Computed values

MACE-MPA-0 (machine-learned potential) predicts that Li2MgC2O6 in R-3 has a formation energy per atom of -2.11 eV atom⁻¹.

CHGNet 0.3.0 (machine-learned potential) predicts that ScBi2FeO6 in R3 (-1% biaxial strain in the (0001) plane) has a strain energy Es of 1.619 meV atom⁻¹ and a mean biaxial stress (tension positive) of -1.928 GPa.

DFT-PBEsol predicts that TiWCo4 in Pmma has a magnetization M of 0.21 μB per atom.

DFT-PBEsol gives Ag2InN2I in I-4m2 a mean atomic volume of 17.2 Å^3/atom.

DFT-r2SCAN gives HfSi5N8 in I-4 a mass per unit volume of 4.899 g/cc, a mean nearest-neighbour distance of 1.754 angstrom, a lattice constant a of 6.661 angstrom, a lattice constant c of 6.584 angstrom and a mean bond length between the Si site and its 4 nearest neighbours of 1.763 angstrom.

DFT-PBEsol gives LaScTa2O8 in P2 (in the YScTa2O8 lattice) (remark: doubtful) a hole effective mass mh* harmonically averaged over directions of 1.809 m0.

DFT-PBE predicts that TaRe in Cmmm ([010] axis strained uniaxially by -0.5%) has a DOS within ~0.2 eV of EF of 0.501 states/eV per atom, a mean Fermi velocity ⟨vF⟩ of 7.175 10⁵ m/s, a strain energy Es of 0.376 meV atom⁻¹ and an axial stress under uniaxial loading (tensile positive) of -1.643 GPa.

SevenNet-0 (machine-learned potential) gives CrTaO4 in I41md (+3% isotropic strain within the (001) plane) a strain energy Es of 18.82 meV atom⁻¹ and a mean biaxial stress (tension positive) of 8.568 GPa.

DFT-PBE predicts that Ti2TaNb3N6 in Cm (+2.4% biaxial strain in the (100) plane) has a lattice constant a of 13.34 angstrom, a b of 3.153 angstrom, a lattice constant c of 6.340 angstrom, a mass per unit volume of 8.173 g/cc, a mean nearest-neighbour distance of 2.143 angstrom and a d_min(Ta–first shell) of 2.116 angstrom.

SevenNet-l3i5 (machine-learned potential) gives MgZnHf2O6 in R3 (in the MgZnGe2O6 lattice) a B0 of 260 GPa.

Tersoff (force field) gives ZnO (remark: without LO-TO splitting) a maximum zone-center phonon frequency (no LO-TO splitting) of 662 cm⁻¹. In experiments on it, the highest zone-centre phonon is 551.7 cm⁻¹ (single crystal, 10 K, inelastic neutron scattering).

DFT-PBE predicts that TaVO5 in Pmn21 has a mean atomic volume of 13.2 Å^3/atom. Measurements on TaVO5 (Pnma) find a volume of 16.19 Å³/atom (diffraction).

SevenNet-l3i5 (machine-learned potential) predicts that ScInAlN3 in C2/m has a formation energy per atom of -0.83 eV atom⁻¹.

DFT-r2SCAN predicts that SnCdSeTe in R3m (in the SnGeSeTe lattice) has a DOS within ~0.2 eV of EF of 0.078 states/eV per atom.

DFT (LDA) gives SnSi5C6 in P3m1 (remark: doubtful: it includes the strain energy of another functional's geometry) a formation energy per atom of -0.01 eV atom⁻¹.

DFT (LDA) gives Sc2Ge2S5 in P-3m1 (remark: without LO-TO splitting) a maximum zone-center phonon frequency (no LO-TO splitting) of 363 cm⁻¹.

DFT-PBEsol gives TiSiO4 in P63mc (+1% biaxial strain in the (0001) plane, other dimensions held) a mean nearest-neighbour distance of 1.671 angstrom, a d_min(O–first shell) of 1.644 angstrom and a maximum first-shell bond length around oxygen of 1.814 angstrom.

Stillinger-Weber (force field) gives CdZn5S6 in P3m1 (+1% isotropic strain within the (0001) plane) a strain energy Es of 1.574 meV atom⁻¹ and a mean biaxial stress (tension positive) of 1.260 GPa.

DFT (LDA) gives Ge3SiO8 in Cc a formation energy per atom of -2.24 eV atom⁻¹.

DFT-PBE predicts that Sc2Pb2CP2 in P-6m2 has a formation energy per atom of -0.15 eV atom⁻¹.

DFT-r2SCAN gives CaAgAs in P63/mmc a formation energy per atom of -0.86 eV atom⁻¹.

EAM (force field) predicts that Mo5Ag2 in Fmmm (-0.75% biaxial strain in the (001) plane) has a strain energy Es of 2.106 meV atom⁻¹ and a mean biaxial stress (tension positive) of -2.790 GPa.

DFT-PBEsol predicts that wurtzite AlP in P63mc ([11-20], [0001] shear strain component = +2.25%) has a lowest zone-centre optic mode frequency (negative when imaginary) of 97.85 cm⁻¹, a mean high-frequency relative permittivity of 8.416 and a long-wavelength refractive index n∞ averaged over polarisation directions of 2.901. Experimentally, unstrained AlP (cubic, F-43m) has an electronic permittivity of 7.4. Experimentally, unstrained AlP (zincblende, F-43m) has a refractive index of 3 (at 500 nm).

PET-OMat-S (machine-learned potential) predicts that CoNi3Si8 in Pmmm (external pressure of 15 GPa) has a mean atomic volume of 12.1 Å^3/atom.

PBE+D3(BJ) gives WReS2Te2 in P-6m2 a mean atomic volume of 19.8 Å^3/atom.

DFT-PBEsol predicts that a two-dimensional structure of GeSe (remark: doubtful) has a CBM depth below vacuum of 3.80 eV.

DFT-PBE predicts that BaYbPBr in R3m (under uniaxial strain of -3.6% in the [0001] direction, other dimensions fixed) (remark: 4f levels left out) has a strain energy Es of 6.541 meV atom⁻¹ and an axial stress under uniaxial loading (tensile positive) of -1.816 GPa.

rev-vdW-DF2 gives Ge2SiC in P-6m2 a DOS within ~0.2 eV of EF of 0.244 states/eV per atom and a mean Fermi velocity ⟨vF⟩ of 3.642 10⁵ m/s.

GW (G0W0 from PBE) gives cadmoselite (CdSe) a calculated bandgap of 1.16 eV. Measurements on CdSe (P63mc) find a band gap of 1.74 eV (α, 298 K).

Stillinger-Weber (force field) gives CdHg5Se6 in Pm a B0 of 52 GPa.

DFT-PBE predicts that CuIr2S4 in Fd-3m (in the CuCo2S4 lattice) has a mean nearest-neighbour distance of 2.203 angstrom and a mean bond length between the Ir site and its 6 nearest neighbours of 2.309 angstrom.

PBE0@PBE predicts that Si in I-43m (external pressure of 1.5 GPa) has a calculated min. direct gap of 2.643 eV. Measurements on Si (Fd-3m) at ambient pressure find a smallest direct gap of 3.4 eV (298 K, at Γ).